Ba2LaNbO6 in Fm-3m, #225 was studied in MACE-MPA-0 (machine-learned potential), where its average volume per atom equals 17 Å³ per atom. When Ba2LaNbO6 (C2/m) is measured, the volume is 15.61 Å³/atom (300 K, diffraction).

Within MACE-MPA-0 (machine-learned potential), O9SnSr3Ti2 in P4/mmm, #123 is found to have an average volume per atom of 13 Å³ per atom.

AgBr4CuRb in P4_2/mmc, #131 ((100) plane strained biaxially by -1%) was studied in PBEsol, where its average volume per atom equals 34 Å³ per atom.

sinoite (N2OSi2) was studied in MACE-MPA-0 (machine-learned potential), where its average volume per atom equals 12 Å³ per atom. When it is measured, the volume is 11.82 Å³/atom (diffraction).